Computed values

With PET-MAD-S 1.6 (machine-learned potential), we obtain for a neutral Zr-on-Ta antisite (site 2 of 2) in HfZrTa2S8 (space group P2/m) (24-atom cell, from the pure elements) (remark: doubtful: it includes the strain energy of another functional's geometry) an E_form of -1.60 eV.
With PBE+D3(BJ), we obtain for a 2D sheet of TaMoS4 (space group Pm) (thickness 1 layer) an energy of cleavage of 0.58 J/m².
Measurements on GeS (orthorhombic layered, Pnma) find an ionisation energy of 5.74 eV (XPS). Calculations on a 2D sheet of α-GeS (3-layer stack) with rev-vdW-DF2 yield a VBM depth below vacuum of 5.09 eV.
Calculations on the (100) surface of HfMoO5 (space group Pmn21) (9.6 Å film) with DFT-PBE yield a computed band gap of 1.50 eV.
Calculations on a (11-20) slab of InAl2As3 (space group P3m1) (thickness t = 4.1 Å) with DFT-PBE yield a computed lowest direct bandgap of 1.970 eV.
With r²SCAN+D3(BJ), we obtain for a 2D sheet of β-InSe (thickness 1 layer) an enthalpy of formation of -0.61 eV per atom.
With DFT-PBEsol, we obtain for HfZrN (space group Cmmm) a softest optical mode frequency at q = 0 (negative if unstable) of 28.79 cm^-1.
With LAK, we obtain for BaPtSi3 (space group I4mm) an electronic density of states near the Fermi level (within about 0.4 eV) of 0.297 states/eV per atom.
With HSE06@PBE, we obtain for Ga2AlAs3 (space group Imm2) a computed lowest direct bandgap of 1.393 eV.
Calculations on Li4Na3AgS4 (space group P-43m) with DFT-PBE yield an average ε∞ of 4.220.
With SevenNet-l3i5 (machine-learned potential), we obtain for NbMoSe4 (space group Pmma) (remark: doubtful: it includes the strain energy of another functional's geometry) an enthalpy of formation of -0.73 eV per atom.
With PBE+D3(BJ), we obtain for a (010) slab of CdSb (space group Pbca) (thickness t = 12.2 Å) an E_vac − E_CBM of 3.83 eV.
With r²SCAN+rVV10, we obtain for a sheet of Al2TeSe (space group R3m) (3 layers) a direction-averaged hole mass mh (harmonic mean) of 2.652 m0.
Calculations on ordered In0.5Ga0.5Se (space group P3m1) with PBE+D3(BJ) yield an enthalpy of formation of -0.49 eV per atom.
Calculations on a (11-20) slab of TiAs (space group P6_3/mmc) (thickness t = 5.5 Å) with r²SCAN+rVV10 (remark: doubtful: it includes the strain energy of another functional's geometry) yield a specific surface energy of 1.68 J/m².
Calculations on a (010) slab of In2AlPAs2 (space group Cm) (thickness t = 4.1 Å) with DFT-PBE yield a computed lowest direct bandgap of 1.886 eV.
With DFT-PBE, we obtain for a (100) slab of ZrTiN (space group Pmn2_1) (thickness t = 4.8 Å) a work function φ of 3.37 eV.
With optB88-vdW, we obtain for the (010) surface of CrTiHfN3 (space group Imm2) (8.6 Å film) a work function φ of 3.10 eV.
Calculations on a (100) slab of Mn2RuGe (space group Ama2) (thickness t = 6.1 Å) with RPBE yield a work function φ of 4.43 eV.
As measured, GaP (zincblende, F-43m) has a formation enthalpy of -100.2 kJ/mol (298 K). Calculations on hexagonal GaP with DFT-PBE yield an enthalpy of formation of -0.41 eV per atom.
Calculations on a (110) slab of SrS (around 8 Å in thickness) with DFT-PBEsol yield a VBM depth below vacuum of 4.21 eV.
In the lab, undoped Al2SiO5 (Pnma) shows a band gap of 9.1 eV (single crystal, XPS valence edge plus core-level electron energy loss onset). With DFT-PBE, we obtain for substitutional zinc on the aluminum site (6-fold site) in sillimanite (Al2SiO5) (on 1 of 8 sublattice sites) a computed max. energy gap near EF of 4.508 eV and a computed electronic gap between occupied and empty levels of 0.000 eV.
Calculations on a (010) slab of ordered Ga0.2Al0.8As (space group Cm) (thickness t = 8.0 Å) with optB88-vdW yield a computed lowest direct bandgap of 1.555 eV.
With DFT-PBEsol, we obtain for CrNiTe2 (space group Imm2) a net magnetization of 0.79 μB per atom.
In the lab, Na3Sb (hexagonal, P63/mmc) shows a band gap of 1.1 eV (n-type photocathode). With DFT (r2SCAN), we obtain for the (0001) surface of hexagonal Na3Sb (space group P63/mmc) (4.8 Å film) a computed band gap of 1.00 eV.
Calculations on a (010) slab of W5Mo (space group Cmmm) (thickness t = 4.5 Å) with DFT-PBE yield a specific surface energy of 3.04 J/m².
Measurements on bulk SiO2 (phase not stated) find a band gap of 9.0 eV (indirect). Calculations on a (100) slab of SiO2 (space group I4_1/amd) (thickness t = 5.3 Å) with PBE+D3 yield a computed band gap of 3.97 eV.
Calculations on the (100) surface of In2SeS (space group Pmn21) (8.1 Å film) with RPBE yield an E_vac − E_CBM of 4.29 eV.
In experiments on NaF (Fm-3m), the band gap is 11.5 eV. Calculations on villiaumite (NaF) with HSE06@PBE yield a computed band gap of 9.06 eV.
With DFT-PBEsol, we obtain for ordered Cs0.5Rb1.5LiInCl6 (space group R3m) an enthalpy of formation of -1.69 eV per atom.
As measured, undoped TiO2 (phase not stated) has a band gap of 3.0 eV (bulk). With DFT-PBEsol, we obtain for a neutral oxygen vacancy (site 1 of 3) in TiO2 (space group C222_1) (supercell of 36 atoms) a computed max. energy gap near EF of 2.651 eV and a computed electronic gap between occupied and empty levels of 0.504 eV.
With DFT (LDA), we obtain for a 2D sheet of ordered CrI1.5Br1.5 a max. atomic spin moment ms of 3.249 Bohr magnetons.